Formula & Space group & Case & measured & Functional & Remark & Result \\
\hline
Sr$_{3}$MoO$_{6}$ & C2/m & - & - & DD-RSH-CAM & - & computed minimum direct band gap 4.944 eV \\
RbNaMg$_{2}$P$_{2}$ & P4mm & cell parameters taken from KNaMg$_{2}$P$_{2}$ & - & DFT (PBEsol) & - & computed minimum direct band gap 1.466 eV \\
Li$_{2}$SiSe$_{3}$ & Cc & cell parameters taken from Li$_{2}$SiS$_{3}$ & - & HSE06 hybrid DFT & - & computed minimum direct band gap 3.266 eV \\
AlBP2 & R3m & at 3 GPa & - & TASK & - & computed minimum direct band gap 2.325 eV \\
Pb7SnTe8 & P4/mmm & - & - & HSE06 hybrid DFT & - & computed minimum direct band gap 0.794 eV \\
HfSnS$_{2}$Se$_{2}$ & C2/m & - & - & MS-B86bl & doubtful: the gap is so narrow that the bands may be crossed or inverted & computed minimum direct band gap 0.743 eV \\
CdSiPAs & I2$_{1}$2$_{1}$2$_{1}$ & cell parameters taken from MgSiPAs & - & r2SCANh & - & computed minimum direct band gap 1.798 eV \\
GaAlPSb & P-4m2 & at 4.5 GPa & - & HSE06 hybrid DFT & - & computed minimum direct band gap 1.048 eV \\
Pb$_{2}$ZnSSe$_{2}$ & P3m1 & - & - & M06-SX & - & computed minimum direct band gap 1.827 eV \\
aluminum tetraoxycarbide & I$\bar{4}$ & - & - & HISS & - & computed minimum direct band gap 5.822 eV; orientationally averaged effective hole mass (harmonic average) 4.957 m_0; G$_{VRH}$ 72.67 GPa; Young's modulus E in the Hill approximation 186.0 GPa; single-crystal elastic constant C11 203.0 GPa; single-crystal elastic constant C12 100.3 GPa \\
CsHO & Cmc2$_{1}$ & (001) in-plane biaxial strain of +3% & - & DD-r2SCANH & - & computed minimum direct band gap 7.345 eV \\
Ba$_{3}$SrNb$_{2}$O$_{9}$ & P$\bar{3}$m1 & (10$\bar{1}$0) in-plane biaxial strain of -3% & - & SCAN0 & - & computed minimum direct band gap 5.584 eV \\
B$_{3}$NP$_{2}$ & Imm2 & +3.6% uniaxial strain parallel to [001] & - & evGW@r2SCAN & - & computed minimum direct band gap 2.245 eV \\
CsPtO$_{6}$I & P312 & - & - & DFT-LDA & - & computed minimum direct band gap 2.058 eV \\
rhombohedral tungsten disulfide & - & - & smallest direct gap 2.06 eV (3R, 77 K, A exciton transition energy, exciton binding not added) & HSE06+D3(BJ) & - & computed minimum direct band gap 2.355 eV \\
WMoS$_{4}$ & P$\bar{6}$m2 & - & WMoS4 (alloy, P63/mmc): smallest direct gap 1.92 eV (80 K, reflectance) & r2SCAN meta-GGA & - & computed minimum direct band gap 1.578 eV \\
Ca$_{4}$Bi$_{2}$O & I4/mmm & - & - & HSE06 hybrid DFT & - & computed minimum direct band gap 1.772 eV \\
ZnCd2Al2S6 & P1 & on the lattice of ZnCd2Al2Se6 & - & HISS & - & computed minimum direct band gap 3.313 eV \\
BaCaS$_{2}$ & R$\bar{3}$m & - & - & HSE06 hybrid DFT & - & computed minimum direct band gap 3.550 eV \\
lithium zinc arsenide & R$\bar{3}$m & - & LiZnAs (F-43m): band gap 1.51 eV & HSE06 hybrid DFT & - & computed minimum direct band gap 1.682 eV; orientationally averaged effective hole mass (harmonic average) 0.228 m_0 \\
SrTiN2 & R-3m & - & SrTiN2 (P4/nmm): band gap 1.63 eV (polycrystal, optical absorption edge) & HSE06 hybrid DFT & - & computed minimum direct band gap 1.558 eV \\
Sc$_{2}$AlN$_{3}$ & Immm & P = 2 GPa & - & HSE06 hybrid DFT & - & computed minimum direct band gap 2.873 eV \\
magnesium indium selenide & P$\bar{4}$2m & - & - & HSE06 hybrid DFT & - & computed minimum direct band gap 2.034 eV \\
NaAgCdGeSe$_{4}$ & I$\bar{4}$ & +1% uniaxial strain parallel to [100] & - & HSE06 hybrid DFT & - & computed minimum direct band gap 1.825 eV; strain energy per atom 0.227 meV per atom; applied uniaxial stress (σ > 0 for tension) 0.268 GPa \\
BaBO$_{3}$ & P1 & P = 3 GPa & - & HISS & - & computed minimum direct band gap 6.430 eV \\
CsCaP & P4/nmm & P = 4 GPa & - & DFT (PBEsol) & - & computed minimum direct band gap 1.493 eV \\
GaBNP & Pmc21 & - & - & r2SCAN+rVV10 & - & computed minimum direct band gap 0.843 eV \\
tin dioxide & Ama2 & - & SnO2 (rutile, P42/mnm): band gap 3.8 eV (powder, UV-vis-NIR diffuse reflectance) & HSE06 hybrid DFT & - & computed minimum direct band gap 4.116 eV \\
Ba$_{2}$YAuO$_{6}$ & Fm$\bar{3}$m & - & - & HSE06 hybrid DFT & - & computed minimum direct band gap 3.345 eV \\
KSnFI$_{2}$ & P2$_{1}$/m & (001) in-plane biaxial strain of -1.5% & - & r2SCAN+D3(BJ) & - & computed minimum direct band gap 3.051 eV \\
LiZrPdGa & F$\bar{4}$3m & cell parameters taken from LiZrPdAl & - & r2SCAN meta-GGA & - & computed minimum direct band gap 1.405 eV \\
Mg2Hg5S7 & R3m & +1.5% shear strain between [0001] and [1-100] & - & r2SCAN meta-GGA & - & computed minimum direct band gap 0.422 eV \\